Calculations on a neutral Zr monovacancy (V_Zr) in A15 Zr3Au (supercell size: 32 atoms) with PBE (remark: doubtful: the average over energy may be far from the value at the Fermi level itself, and can even change the other way) yield a density of states within about 0.4 eV of the Fermi energy of 1.031 states/eV per atom.
Calculations on Hf-site Zr (Zr_Hf) in ordered Hf0.5Ti0.5S2 (Cmmm) (1 out of 4) with HSE06 yield a computed largest E_g near the Fermi energy of 0.634 eV and a computed ε(lowest unoccupied) − ε(highest occupied) of 0.634 eV.
Calculations on ordered Cd0.5Zn0.5S0.5Se0.5 (R3m) with r2SCAN yield a computed largest E_g near the Fermi energy of 1.804 eV and a computed ε(lowest unoccupied) − ε(highest occupied) of 1.804 eV. In the lab, Cd0.5Zn0.5S0.5Se0.5 (wurtzite, P63mc) shows a band gap of 2.45 eV (film, 300 K, optical transmission).
With HSE06, we obtain for the Cd3SSe2(001) surface (Immm) (11.8 Å thick) an electron affinity of 4.9 eV.